| Formula | Symmetry | System | Method | Calculated band gap Eg [eV] | expt. |
|---|---|---|---|---|---|
| In2ZnPd2 | - | (100)-oriented slab, ≈10-Å-thick layer with the outermost In substituted by Sn, indices in the ordered crystal's lattice basis | PBEsol | 0.00 | - |
| RhCoF6 | #148 | (11-20) slab, t_film = 12.4 Å | HSE06 | 1.19 | - |
| MoRh4 | I4/m | (110) surface, 12.8 Å film | WC | 0.00 | - |
| Hf4CN3 | #123 | (110) slab, t_film = 11.3 Å | HSE06 | 0.00 | - |
| Cu2MgSe2 | - | (11-20)-oriented slab, ≈8-Å-thick layer with the outermost Se substituted by S, indices in the ordered crystal's lattice basis | mBEEF | 1.38 | - |
| Mg2AgGaSe4 | I-42m | - | HSE06 | 2.47 | - |
| Ga8SeS7 | Cm | - | GW (G0W0 from PBEsol) | 2.19 | - |
| AgTaS2 | #194 | (10-10) slab, t_film = 14.2 Å | HISS+SOC | 0.00 | - |
| Bi5As3Te6 | Pm | - | SG4 | 0.00 | - |
| LaGaAl3 | I4mm | (100) surface, 8.5 Å film | HSE06 | 0.00 | - |
| ordered In0.6Al0.4Sb | #119 | (100) slab, t_film = 6.8 Å | r2SCAN | 0.28 | - |
| Zn5Mn2 | - | (001)-oriented slab, approximately 10 Å in thickness, {11-23}-oriented in the parent hexagonal frame, nickel in place of the outermost manganese | PBEsol | 0.00 | - |
| monoclinic SnCsCl3 | #14 | (001) slab, t_film = 23.0 Å | r2SCAN | 2.97 | SnCsCl3 (P21/c): optical gap = 3.33 eV (at room temperature, by UV-visible absorption spectroscopy, on a powder) |
| β-RbSiH3 | - | (100) slab, t_film = 13.8 Å | PBEsol | 2.29 | - |
| Y2SSe2 | C2/m | - | HSE06 | 2.23 | - |
| Sc2Te3 | R-3 | (10-10) surface, 8.1 Å film | r2SCAN | 0.71 | - |